First-principles data

GFN1-xTB (tight binding) predicts that Si<sub>2</sub>CGe (space group P3m1, no. 156) (at a pressure of 2 GPa) has an average volume per atom of 16 Å3/atom.

SevenNet-l3i5 (machine-learned potential) predicts that Pb2LaNbO6 (space group Fm-3m) has an average volume per atom of 16 Å3/atom.

DFT (PBE) gives CdZn<sub>3</sub>O<sub>4</sub> (space group Cm, no. 8) (at a pressure of 4 GPa) an average volume per atom of 13 Å3/atom.

PET-OMAD-S+D3(BJ) (machine-learned potential) predicts that Hf<sub>3</sub>ZrO<sub>8</sub> (space group C2/m, no. 12) (ε<sub>biax</sub> = -2% in the (001) plane) has an average volume per atom of 12 Å3/atom.

PET-OMAD-S (machine-learned potential) gives LuZr (space group Cm) (-1.6% uniaxial strain along [010]) an average volume per atom of 24 Å3/atom.

DFT-LDA predicts that CuPt-ordered InGaAs<sub>2</sub> has an average volume per atom of 25 Å3/atom.

DFT-LDA gives rock-salt CaSe (uniaxial strain ∥ [111]: +2.4%) an average volume per atom of 25 Å3/atom.

DFT (PBEsol) predicts that Ga<sub>2</sub>AlInAsBi<sub>3</sub> (space group Cm, no. 8) (uniaxial strain ∥ [010]: +2%) has an average volume per atom of 31 Å3/atom.

r2SCAN meta-GGA gives CdS (space group P63mc) an average volume per atom of 25 Å3/atom. Experimentally, CdS (F-43m) has a volume of 24.81 Å³/atom (diffraction).

DFT (PBEsol) predicts that In<sub>4</sub>AlAs<sub>5</sub> (space group R3m, no. 160) has an average volume per atom of 27 Å3/atom.

PET-OMat-S (machine-learned potential) predicts that RuNiCuAl<sub>3</sub> (space group Amm2, no. 38) has an average volume per atom of 13 Å3/atom.

SevenNet-l3i5 (machine-learned potential) predicts that Ba<sub>2</sub>NbSnO<sub>6</sub> (space group P4/mmm, no. 123) has an average volume per atom of 15 Å3/atom.

CHGNet 0.3.0 (machine-learned potential) gives GeFe2O4 (space group Fd-3m) an average volume per atom of 11 Å3/atom. Experimentally, it has a volume of 10.63 Å³/atom (diffraction).

DFT (PBE) gives MnGe<sub>2</sub> (space group I4/mcm, no. 140) an average volume per atom of 15 Å3/atom.

AM05 predicts that wurtzite AlN (space group P6<sub>3</sub>mc, no. 186) has an average volume per atom of 11 Å3/atom. In the lab, it shows a volume of 10.43 Å³/atom (diffraction).

PBE+U gives EuPd<sub>2</sub>C<sub>2</sub> (space group Fddd, no. 70) an average volume per atom of 15 Å3/atom.

DFT (PBEsol) predicts that ScRh<sub>3</sub>Co<sub>3</sub>P<sub>4</sub> (space group Pm, no. 6) (uniaxial strain ∥ [010]: -3.6%) has an average volume per atom of 12 Å3/atom.

PBE+D3(BJ) gives In<sub>5</sub>Ga<sub>3</sub>Se<sub>5</sub>S<sub>3</sub> (space group Pm, no. 6) (ε<sub>biax</sub> = +1% in the (001) plane) an average volume per atom of 27 Å3/atom.

DFT (PBEsol) gives cubic BaRuO<sub>3</sub> (uniaxial strain ∥ [111]: -1%) an average volume per atom of 12 Å3/atom. As measured, unstrained BaRuO3 (R-3m) has a volume of 13.78 Å³/atom (diffraction).

DFT (PBEsol) gives CrTiCN (space group P4/mmm, no. 123) an average volume per atom of 9 Å3/atom.

DFT (PBEsol) predicts that HfPtSi (space group Pnma) (+2.4% biaxial strain in the (001) plane) has an average volume per atom of 16 Å3/atom. Experiment gives unstrained HfPtSi (Pnma) a volume of 15.91 Å³/atom (diffraction).

MACE-MPA-0+D3(BJ) (machine-learned potential) predicts that LaAlO<sub>3</sub> (space group Imma, no. 74) has an average volume per atom of 11 Å3/atom. As measured, LaAlO3 (Pm-3m) has a volume of 11.11 Å³/atom (diffraction).

SevenNet-l3i5 (machine-learned potential) predicts that CaCdGeP<sub>2</sub> (space group P6<sub>3</sub>mc, no. 186) has an average volume per atom of 24 Å3/atom.

SevenNet-l3i5 (machine-learned potential) gives IrCo2NiSi8 (space group R3m) an average volume per atom of 14 Å3/atom.

PET-OMat-S (machine-learned potential) predicts that Pb<sub>2</sub>ZrHfO<sub>6</sub> (space group P4/mmm, no. 123) (at a pressure of 9 GPa) has an average volume per atom of 14 Å3/atom.

PET-OMat-S (machine-learned potential) gives K<sub>3</sub>GaS<sub>3</sub> (space group P2<sub>1</sub>/c, no. 14) an average volume per atom of 29 Å3/atom.

DFT (PBE) gives AuAg<sub>3</sub> (space group Cmmm, no. 65) (uniaxial strain ∥ [001]: -1.5%) an average volume per atom of 18 Å3/atom.

DFT (PBEsol) gives Cu2GaAlO4 (space group P-3m1) an average volume per atom of 10 Å3/atom.

PET-OMat-S (machine-learned potential) gives SiC (space group Cm, no. 8) an average volume per atom of 11 Å3/atom. Experiment gives SiC (24-layer polytype, R3m) a volume of 10.37 Å³/atom (diffraction).

r2SCAN meta-GGA gives Si3GeSn2 (space group F222) an average volume per atom of 20 Å3/atom.

DFT (PBEsol) predicts that Y<sub>4</sub>IrCuZn<sub>2</sub> (space group R-3m, no. 166) has an average volume per atom of 21 Å3/atom.

PBE+U predicts that Sr<sub>3</sub>FeCoO<sub>6</sub> (space group R-3c, no. 167) has an average volume per atom of 13 Å3/atom.